{"compound": "LaAlSi", "space_group": "I41md", "method": "DFT (PBEsol)", "remark": "without LO-TO splitting", "highest Γ-point phonon frequency [1/cm]": 426, "measured": "highest zone-centre phonon = 422 cm⁻¹ (body-centered tetragonal, LaPtGe-type, single crystal, 300 K, polarized Raman spectroscopy)"}
{"compound": "Ca3Li2Al", "space_group": "P4/mmm", "method": "PET-MAD-S 1.6 (machine-learned potential)", "K_0 [GPa]": 22}
{"compound": "Co8N", "space_group": "Fm-3m", "system": "+4.5% [001]/[110] shear strain", "method": "DFT (PBEsol)", "remark": "without LO-TO splitting", "highest Γ-point phonon frequency [1/cm]": 619}
{"compound": "MoRuAl", "space_group": "I4mm", "method": "PBEsol+DMFT", "largest local d moment surviving at long times in the paramagnet [μ_B]": 0.115, "maximum instantaneous local moment of a d shell [μ_B]": 1.768, "quasiparticle mass renormalization": 1.125}
{"compound": "Ca3GeO5", "space_group": "P-43m", "method": "BLYP", "static ε_r": 16.1}
{"compound": "Heusler MnPd2In", "system": "-0.75% (001) biaxial strain", "method": "LAK", "total magnetic moment per atom [Bohr magnetons per atom]": 1.09}
{"compound": "epsilon-Au3In", "system": "+1.5% (001) biaxial strain", "method": "MS0", "electronic density of states near the Fermi level (within about 0.2 eV) [states/eV per atom]": 0.312, "direction-averaged in-plane stress σ_ip (positive for tension) [GPa]": 1.507}
{"compound": "NaAgO2", "space_group": "C2/m", "method": "SCAN", "volume per atom [A^3/atom]": 12.7}